Compound; Space group; System; Method; Remark; Result; measured
trigonal CaMn2Sb2; P-3m1, trigonal; under 4 GPa pressure; DFT-r2SCAN; -; max. atomic spin moment m_s 4.139 Bohr magnetons; CaMn2Sb2 (P-3m1): ordered moment 3.38 μB (for Mn, by neutron diffraction, on a powder, where another study found 2.8 μB)
NaVO2; R-3m; +1.5% biaxial strain in the (001) plane; PBE+U; not the ground state; max. atomic spin moment m_s 1.763 Bohr magnetons; unstrained NaVO2 (C2/m): ordered moment 0.98 μB (powder, for V)
tetragonal Ba2MnTeO6; I4/mmm, tetragonal; -; PBE+U; -; max. atomic spin moment m_s 4.570 Bohr magnetons; Ba2MnTeO6 (Fm-3m): ordered moment 4.34 μB (for Mn, 2.1 K, neutron powder diffraction)
monoclinic TiHf2NbO8; C2/m, monoclinic; -; DFT-PBE; -; max. atomic spin moment m_s 0.412 Bohr magnetons; -
tetragonal Sr2TiMnO6; P4/mmm, tetragonal; -; DFT-PBE; not the ground state; max. atomic spin moment m_s 2.589 Bohr magnetons; -
tetragonal Cs3CoBr5; I4/mcm, tetragonal; -1% (001) biaxial strain; DFT (LDA); -; "max. atomic spin moment m_s 2.394 Bohr magnetons; strain energy E_s 0.456 meV atom⁻¹; average of the two in-plane principal stresses (tension taken as positive) -0.221 GPa"; -
Ru2Fe2Al3C2; P4/mmm; -; DFT-PBE; -; max. atomic spin moment m_s 0.690 Bohr magnetons; -
hexagonal CsRb2Co2F9; P6_3/mmc, hexagonal; -; DFT-r2SCAN; -; max. atomic spin moment m_s 3.190 Bohr magnetons; -
rhombohedral Ba3IrMn2O9; R3m, rhombohedral; -3% (0001) biaxial strain; DFT-PBEsol; -; "max. atomic spin moment m_s 2.180 Bohr magnetons; average of the two in-plane principal stresses (tension taken as positive) -8.823 GPa"; -
monoclinic Ti3VO8; C2/m, monoclinic; +0.75% (100) biaxial strain; PW91+U; -; max. atomic spin moment m_s 0.974 Bohr magnetons; -
orthorhombic NaFeHf2O6; Amm2, orthorhombic; -; WC; not the ground state; max. atomic spin moment m_s 3.853 Bohr magnetons; -
calcite-type NiCO3; -; -; DFT (LDA); -; max. atomic spin moment m_s 1.457 Bohr magnetons; ordered moment 1.9 μB (for Ni, at 4.5 K, by neutron diffraction, on a powder)